We ran HSE on Sr2ScTaO6 (I4/m) and found that its calculated E_g^dir is 5.093 eV. When Cd2PbRb2Se4 (C2/m, #12) is calculated with rVV10, the calculated E_g^dir is 1.552 eV. When Rb2AcYS4 (P2/m) is calculated with GGA-PBEsol, the minimum optical phonon frequency ω_min at the Γ point (imaginary modes negative) is 57.57 cm⁻¹, the average ε_∞ is 4.779 and the n_avg (long-wavelength limit, mean over directions) is 2.186. When ordered Hf0.25Zr0.75Br2 (R3m, #160) is calculated with rVV10, the m_e* is 0.60 m_e. When Ir3Mo4Pt (Fmm2, #42) is calculated with GGA-PBEsol, the Θ_D (elastic) is 464.2 K. We ran HSE on Ba3Cu2Mg2P4 (P-3m1, #164) (on the lattice of Ba3Mg2Cu2As4) and found that its minimum optical phonon frequency ω_min at the Γ point (imaginary modes negative) is 46.70 cm⁻¹. We ran PET-OMat-S (machine-learned potential) on Al9Ca2La (R-3m, #166) and found that its minimum optical phonon frequency ω_min at the Γ point (imaginary modes negative) is 92.66 cm⁻¹. When pyrite-type RuS2 (Pa-3) (at 9 GPa) is calculated with r²SCAN, the arithmetic mean of the Voigt and Reuss shear moduli is 144.6 GPa, the VRH Young's modulus is 357.4 GPa, the C11 is 502.4 GPa, the C12 is 87.54 GPa and the C44 is 113.2 GPa. When BaCuSe3Y (P21/m, #11) is calculated with r²SCAN (remark: without LO-TO splitting), the highest-frequency Γ mode without LO–TO splitting is 208 cm⁻¹. When CdPb2S3 (Immm, #71) (+1.6% biaxial strain in the (001) plane) is calculated with r²SCAN, the mean atomic volume is 25 Å³/atom. We ran r²SCAN on As4O7 (P-1, #2) and found that its minimum optical phonon frequency ω_min at the Γ point (imaginary modes negative) is 42.00 cm⁻¹, its average ε_∞ is 4.056 and its n_avg (long-wavelength limit, mean over directions) is 2.014. When Zr2N2S (I4/mmm) is calculated with PET-OMAD-S (machine-learned potential), the mean atomic volume is 20 Å³/atom. Experimentally, Zr2N2S (P-3m1) has a volume of 14.43 Å³/atom (diffraction). We ran HISS on zircon-type ScVO4 (I41/amd) (at 6 GPa) and found that its minimum optical phonon frequency ω_min at the Γ point (imaginary modes negative) is 92.73 cm⁻¹. When BiVO4 (C2/m) is calculated with GGA-PBEsol, the m_e* is 1.58 m_e. We ran SCAN+rVV10 on SSeZr (Cm, #8) and found that its heat of formation is -1.7 eV/atom. When BaAg2Cl8 (I422) is calculated with SevenNet-l3i5 (machine-learned potential) (remark: without LO-TO splitting), the highest-frequency Γ mode without LO–TO splitting is 292 cm⁻¹. We ran GGA-PBEsol on BaCaN4 (C2) and found that its bulk elastic modulus is 61 GPa. We ran mBEEF on Al4MgSr (P6/mmm, #191) (-2% uniaxial strain along [11-20]) and found that its calculated band gap is 0.0 eV. We ran HSE12s on CoFeRhSi (F-43m, #216) (-1% uniaxial strain along [001]) and found that its mean atomic volume is 12 Å³/atom. We ran r²SCAN on Cu2ZnSnS4 (I-42m) (+2.25% uniaxial strain along [100]) and found that its c-axis length is 10.77 angstrom, its crystal density is 4.581 g/cm3, its mean nearest-neighbour (NN) spacing is 2.324 angstrom, its minimum first-shell distance around S is 2.299 angstrom, its distance from S to its farthest first-shell neighbor is 2.444 angstrom and its average transverse strain is -0.864 %. Measurements on unstrained Cu2ZnSnS4 (kesterite, I-42m) find a = 5.427, c = 10.848 Å (powder, X-ray diffraction) and a density of 4.567 g/cm³ (powder, X-ray density, X-ray diffraction). We ran r2SCAN+D3(BJ) on HfSeTe (C2/m, #12) (at 4 GPa) and found that its cell parameter a is 13.85 angstrom, its lattice constant b is 3.779 angstrom, its c-axis length is 6.531 angstrom, its crystal density is 8.360 g/cm3, its mean nearest-neighbour (NN) spacing is 2.705 angstrom and its minimum first-shell distance around Te is 2.848 angstrom. We ran r²SCAN on wurtzite InSb (P63mc) (remark: doubtful: the gap is so narrow that the bands may be crossed or inverted) and found that its calculated E_g^dir is 0.057 eV. As measured, InSb (sphalerite, F-43m) has a band gap of 0.17 eV (300 K, direct). When CGe4Si (P3m1, #156) is calculated with HISS, the mean atomic volume is 18 Å³/atom. We ran GGA-PBEsol on La2Pd2SnAs (P-6m2) (at 2 GPa) (remark: without LO-TO splitting) and found that its highest-frequency Γ mode without LO–TO splitting is 225 cm⁻¹.